compound & symmetry & case & method & remark & calculated E$_{g}$ (direct) [eV] & measured \\
\hline
NaYF$_{4}$ & #166 & - & HSE06@PBE & - & 8.835 & - \\
In$_{2}$GaP$_{3}$ & #119 & -3% equibiaxial strain in (110) & LDA & - & 0.646 & - \\
Hf3ZrO8 & P-4m2 & +1% uniaxial strain along [100] & PBE & - & 4.310 & - \\
BaSrHfZrO$_{6}$ & #216 & - & revPBE & - & 3.519 & - \\
InGa$_{3}$S$_{4}$ & #156 & - & HSE06@PBE & - & 2.102 & - \\
Zr$_{3}$Se$_{2}$S$_{4}$ & #2 & under biaxial strain of +1% in the (001) plane, other dimensions fixed & HSE06@PBE & - & 2.205 & - \\
wurtzite GaP & - & - & GW (G₀W₀@LDA) & - & 1.952 & GaP (wurtzite, P63mc): band gap 2.13 eV (nanostructure, 4 K) \\
Ga$_{2}$AlP$_{2}$As & #156 & - & revPBE & - & 1.602 & - \\
ScHg2Se3F & P-6m2, No. 187 & - & PBE & doubtful: the gap is so narrow that the bands may be crossed or inverted & 0.109 & - \\
AlNbO$_{4}$ & #65 & +2% equibiaxial strain in (001) & GW (G₀W₀@PBEsol) & - & 2.905 & - \\
InGa2AlS6 & Cm & - & HSE06@PBE & - & 2.178 & - \\
MgZn$_{4}$O$_{5}$ & #44 & +1.2% strain applied along the [010] axis & GLLB-SC & - & 2.864 & Zn0.8Mg0.2O (alloy, Fm-3m): smallest direct gap 4.73 eV (film, abstract says band gap) \\
cubic perovskite LaScO3 & Pm-3m & - & HSEsol & - & 4.126 & LaScO3 (Pnma): band gap 6.0 eV (onset of optical conductivity) \\
CuY$_{3}$S$_{3}$TeSe & #174 & - & r2SCAN & - & 1.875 & - \\
ZnSiN$_{2}$ & #156 & - & PBEsol & - & 0.718 & - \\
Al$_{2}$SSe$_{2}$ & #156 & at p = 3 GPa & B3PW91 & - & 2.359 & - \\
InB2N3 & Cmcm & - & LDA & - & 0.487 & - \\
Ga2BAs3 & Imm2 & - & HSE06@PBE & - & 1.296 & - \\
Cs$_{2}$Tl$_{2}$I$_{3}$Cl$_{3}$ & #160 & +1% equibiaxial strain in (0001) & HSE06@PBE & - & 1.771 & - \\
Al$_{4}$AsP$_{3}$ & #215 & - & GW (G₀W₀@PBE) & - & 1.962 & - \\
Sn$_{3}$GeSi$_{2}$N$_{8}$ & #6 & under biaxial strain of +3% in the (001) plane, other dimensions fixed & HSE06@PBE & - & 2.416 & - \\
Pb$_{3}$HfTi$_{2}$O$_{9}$ & #99 & - & HSE06 & - & 3.284 & - \\
PbCd$_{4}$S$_{4}$Se & #119 & - & PBE & - & 1.216 & - \\
Na$_{2}$TaNbO$_{6}$ & #83 & - & PBE & - & 2.328 & - \\